DFT results

Q: What does r²SCAN give for Au4Ga2Ge7 in Amm2?
A: The formation energy is 0.0 eV atom⁻¹.

Task: estimate the r²SCAN result for Li2MnN in No. 191.
Answer: maximum on-site magnetic moment 3.17 μ_B, μ0M 0.00 T, abs((N_↑ − N_↓)/(N_↑ + N_↓)) at EF 0.00 % and energy change from FM to the most stable non-FM ordering -191 meV per magnetic atom

Task: estimate the HSE result for Sr2(SeO4)2·H2O in No. 152.
Answer: computed direct band gap 6.08 eV

Task: estimate the r2SCAN+rVV10 result for Cr9Te16 in No. 164 (remark: the magnetic order is undecided).
Answer: magnetic moment 0.0 Bohr magnetons per atom

Task: estimate the r²SCAN result for Ni2SbAs (001) in No. 59 (remark: on (001), next to Ni and Sb).
Answer: dissociative chemisorption energy of H2 with fragments on neighbouring sites at the r²SCAN level 0.35 eV

Q: What does GGA-PBEsol give for Hf3GeB4 (10-12) in No. 187?
A: The surface energy σ is 2.8 J m-2.

Task: estimate the r²SCAN result for WC in No. 194 (no spin).
Answer: volume 10 Å3/atom
In experiments on WC (P-6m2), the volume is 10.38 Å³/atom (diffraction).

Q: What does r²SCAN give for AuBiSb in No. 198?
A: The bulk elastic modulus is 75 GPa.

Q: What does r²SCAN give for ullmannite-type PdSbS in P213?
A: The theoretical density is 7.10 g/cm^3, the E_hull (compound itself excluded from the hull) is -45 meV atom⁻¹, the E_coh per atom is 3.65 eV atom⁻¹ and the N(EF) is 0.35 per eV per atom.

Task: estimate the r²SCAN result for the (001) surface of Ti6MnCu4Cd2 in I4/mmm (no spin).
Answer: vacuum work function 4.2 eV

Task: estimate the r2SCAN+U result for Ba4Mn4SiO3(PO4)(P2O7)3 in No. 1.
Answer: theoretical density 4.17 g/cm^3 and E_hull (compound itself excluded from the hull) 21 meV atom⁻¹

Q: What does r²SCAN give for Ba3Pb2O3 (001) in No. 139?
A: The non-dissociative H2 adsorption energy with the r2SCAN functional is -0.09 eV.

Q: What does GGA-PBEsol give for Tc3As in No. 12?
A: The magnetic moment is 0.0 Bohr magnetons per atom.

Task: estimate the r²SCAN result for Mg29Zn8Sc2O40 in Pmm2.
Answer: volume 10 Å3/atom

Q: What does vdW-DF3-opt2 give for PbHfN2 in No. 164?
A: The formation energy is -0.8 eV atom⁻¹.

Q: What does r²SCAN give for Mo4TlB4 in No. 71?
A: The magnetic moment is 0.0 Bohr magnetons per atom.

Task: estimate the r²SCAN result for Ag3AsS3 in No. 198.
Answer: formation energy -0.1 eV atom⁻¹
In the lab, Ag3AsS3 (R3c) shows a formation enthalpy of -111 kJ/mol (by high-temperature calorimetry).

Q: What does r²SCAN give for Hf3Si2 in No. 127?
A: The modulus of rigidity is 105 GPa and the modulus of elasticity in tension is 255 GPa.

Task: estimate the r2SCAN+rVV10 result for ZrMoN in P4/nmm.
Answer: modulus of rigidity 148 GPa and modulus of elasticity in tension 374 GPa

Task: estimate the r²SCAN result for La2SbN in No. 63.
Answer: bulk elastic modulus 65 GPa

Q: What does GGA-PBEsol give for LiSm2Ni2 in P4/mbm (remark: 4f moments left out)?
A: The magnetic moment is 0.0 Bohr magnetons per atom.

Q: What does r2SCAN+U give for Zn2Mn6Sb16O33 in No. 1?
A: The magnetic moment is 0.0 Bohr magnetons per atom.

Q: What does r²SCAN give for InGa2AlO6 in No. 15?
A: The formation energy is -2.3 eV atom⁻¹.

Q: What does GGA-PBEsol give for BaPa2P4 in I-42d?
A: The volume is 22 Å3/atom.